Computed values

crystal, symmetry, case, theory, remark, result, experiment
KNaLaNbO5, P4/nmm, "Ge atom occupying a Nb lattice site (Ge_Nb), substituted fraction x = 1/4", DFT-r2SCAN, -, substitution energy 6.28 eV, -
Sc10Ag8TlCd, I4/mmm, -, vdW-DF2, -, density of electronic states g(E) within roughly 0.4 eV on either side of the Fermi level 1.187 states/eV per atom; mixing enthalpy with respect to P4/mmm Sc5Ag4Cd and P4/mmm Sc5Ag4Tl -1.974 meV atom⁻¹, -
FeTeS, P2/m, -, PET-OMat-S (machine-learned potential), -, cell volume per atom 18.2 Å³ per atom, -
K2MgH4, I4/mmm, "(001) surface, 6.7 Å film", DFT-PBEsol, -, E_vac − E_VBM 3.57 eV, -
HfPd6Ag, P4/mmm, "Au atom occupying an Ag lattice site (Au_Ag), substituted fraction x = 1/4", DFT-r2SCAN, -, substitution energy -0.23 eV, -
AgAl7, R-3m, "neutral native Al interstitial (Al_i), in the silver-rich limit, using a cell of 32 atoms", DFT-HSE06, doubtful: it includes the strain energy of another functional's geometry, defect formation energy 3.77 eV, -
Ag4Cu, R-3m, "(0001) surface plane, 11.4 Å slab", DFT-PBEsol, -, γ_surf 0.97 J/m^2, -
Sn2Si9C, P3m1, "neutral Si vacancy (V_Si) (site 1 of 9), pure-element reservoirs, 36-atom supercell", DFT (LDA), doubtful: a label or description may not fit the structure that was computed, defect formation energy 0.98 eV, -
KNaTa2O6, Amm2, -, HISS, doubtful, theoretical widest band gap in the vicinity of the Fermi level 4.454 eV; theoretical highest occupied to lowest unoccupied eigenvalue gap 4.454 eV, -
Y7Pt2Se2, Imm2, "(010) surface plane, 22.6 Å slab", r2SCAN+SOC, -, density of electronic states g(E) within roughly 0.2 eV on either side of the Fermi level 0.839 states/eV per atom, -
Pd6In3Sn5, Cm, -, DFT-PBEsol, -, cell volume per atom 20.6 Å³ per atom, -
RaCd2As2, P-3m1, "(11-20) surface plane, 6.8 Å slab", DFT-r2SCAN, -, theoretical energy gap 0.49 eV, -
MoPd3Se8, R-3, -, AM05, -, density of electronic states g(E) within roughly 0.4 eV on either side of the Fermi level 0.597 states/eV per atom, -
NaAlP2Se6, C2, "ultrathin sheet, 2-layer-thick film", r2SCAN+D3(BJ), -, E_vac − E_VBM 6.33 eV, -
ordered inverse spinel dizinc titanate, -, "Ga atom occupying a Ti lattice site (Ga_Ti), substituted fraction x = 1/4", PBEsol+U, doubtful, cell spin magnetic moment 0.104 Bohr magnetons; largest single-site spin moment (m_max) 0.026 Bohr magnetons, -
V6WGe, Pm-3, "neutral Ge-on-vanadium antisite defect (Ge_V), pure-element reservoirs, 32-atom supercell", r2SCAN+SOC, -, defect formation energy 0.58 eV, -
NiSnTe4, P2/m, -, DFT (LDA), -, density of electronic states g(E) within roughly 0.4 eV on either side of the Fermi level 0.527 states/eV per atom, -
Au6Cu7, R-3m, "(10-11) surface plane, 4.2 Å slab", DFT-PBEsol, doubtful, density of electronic states g(E) within roughly 0.2 eV on either side of the Fermi level 0.324 states/eV per atom, -
Sr2PdZn5, P21/m, "Ga atom occupying a Zn lattice site (Ga_Zn) (3-fold site), substituted fraction x = 1/20", optPBE-vdW, doubtful: it includes the strain energy of another functional's geometry, substitution energy -0.24 eV, -
GaAl4P2As3, R3m, -, DFT-r2SCAN, -, electron band mass 0.34 mₑ, -
Mg3Pd2Ag3, P-62m, -, r2SCAN+rVV10, -, density of electronic states g(E) within roughly 0.4 eV on either side of the Fermi level 0.313 states/eV per atom, -
Cd8SeS3Te4, Pm, -, DFT-HSE06, -, theoretical energy gap 0.88 eV, -
Sn2TiO4, P42/mbc, "Ag substituting for Sn, 1 in 8", BEEF-vdW, -, theoretical widest band gap in the vicinity of the Fermi level 1.227 eV; theoretical highest occupied to lowest unoccupied eigenvalue gap 0.000 eV, "undoped Sn2TiO4 (P42/mbc): band gap 1.5 eV (powder, surface photovoltage spectroscopy)"
Cd2HgSSe2, P3m1, "(11-20) surface plane, 4.3 Å slab", PET-OMat-S (machine-learned potential), -, γ_surf 0.18 J/m^2, -